Simulation summary

TiMo₂Ge₆ (space group C222), Al dopant on a Ge site (AlGe) (next to 5 Ge, 2 Mo and 3 Ti), 1 out of 24 | r²SCAN | length of lattice vector a: 4.886 angstrom | lattice parameter b: 8.425 angstrom | unit cell dimension c: 6.670 angstrom | ⟨d⟩ from the doped site to its 10 NNs: 2.733 angstrom | per-atom volume change ΔV/V0: -0.067 %
Hf₃S₃Se₂Te (space group P3m1), Bi dopant on a Te site (BiTe), 1 out of 4 | r2SCAN+D3(BJ) | length of lattice vector a: 3.702 angstrom | unit cell dimension c: 18.62 angstrom | ⟨d⟩ from the doped site to its 3 NNs: 3.055 angstrom | per-atom volume change ΔV/V0: -0.206 %
Fe₃Te₈ (space group R3̄), Mn dopant on a Fe site (MnFe), 1 out of 9 | r²SCAN | length of lattice vector a: 9.265 angstrom | unit cell dimension c: 11.09 angstrom | ⟨d⟩ from the doped site to its 6 NNs: 2.792 angstrom | per-atom volume change ΔV/V0: 1.817 %
kotulskite (PdTe) (space group P63/mmc), Se substituting for Te, 1 in 16 | r²SCAN | length of lattice vector a: 4.161 angstrom | unit cell dimension c: 5.743 angstrom | ⟨d⟩ from the doped site to its 6 NNs: 2.765 angstrom | per-atom volume change ΔV/V0: -0.908 %
Y4PtZn2Al (space group R-3m) | r²SCAN | length of lattice vector a: 5.025 angstrom | unit cell dimension c: 24.54 angstrom
SrScAgSSe₂ (space group Cmcm) | r²SCAN | length of lattice vector a: 4.052 angstrom | lattice parameter b: 13.46 angstrom | unit cell dimension c: 10.15 angstrom
Mg₃Au₂Zn₄ (space group C2/m) | r²SCAN | length of lattice vector a: 12.80 angstrom | lattice parameter b: 4.270 angstrom | unit cell dimension c: 6.153 angstrom
Ag₁₂InSn₃ (space group P4/mmm) | r²SCAN | length of lattice vector a: 4.183 angstrom | unit cell dimension c: 17.12 angstrom
B2 TiRu (space group Pm3̄m), Au dopant on a Ru site (AuRu), 1 out of 16 | r²SCAN | length of lattice vector a: 3.075 angstrom | ⟨d⟩ from the doped site to its 8 NNs: 2.726 angstrom | per-atom volume change ΔV/V0: 0.827 %
Li2MgBr4 (space group Cmmm), I substituting for Br (5-fold site), 3.12% I | HSE06 | length of lattice vector a: 7.881 angstrom | lattice parameter b: 11.06 angstrom | unit cell dimension c: 3.877 angstrom | ⟨d⟩ from the doped site to its 5 NNs: 2.877 angstrom | per-atom volume change ΔV/V0: 1.122 %
Ba₂V₅O₉ (space group P4/mmm) | r²SCAN | length of lattice vector a: 3.922 angstrom | unit cell dimension c: 11.72 angstrom
In3NAsSb (space group Imm2), P substituting for N, 1 in 5 | r²SCAN | length of lattice vector a: 4.203 angstrom | lattice parameter b: 4.216 angstrom | unit cell dimension c: 17.70 angstrom | ⟨d⟩ from the doped site to its 4 NNs: 2.673 angstrom | per-atom volume change ΔV/V0: 3.119 %
Zr₅CSb₃ (space group P6₃/mcm) | r²SCAN | length of lattice vector a: 8.401 angstrom | unit cell dimension c: 5.876 angstrom
CaHfS₃ (space group Pnma) | r²SCAN | length of lattice vector a: 6.999 angstrom | lattice parameter b: 9.561 angstrom | unit cell dimension c: 6.533 angstrom [experiment: a = 6.98, b = 9.54, c = 6.52 Å (quoted experimental cell, on the paper's own axes)]
TiPtS₂Se₂ (space group Pm) | r2SCAN+rVV10 | length of lattice vector a: 5.884 angstrom | lattice parameter b: 3.544 angstrom | unit cell dimension c: 5.928 angstrom
A15 Mo₃Si (space group Pm3̄n), Ga dopant on a Mo site (GaMo), 1 out of 24 | r²SCAN | length of lattice vector a: 4.887 angstrom | ⟨d⟩ from the doped site to its 14 NNs: 2.841 angstrom | per-atom volume change ΔV/V0: 0.110 %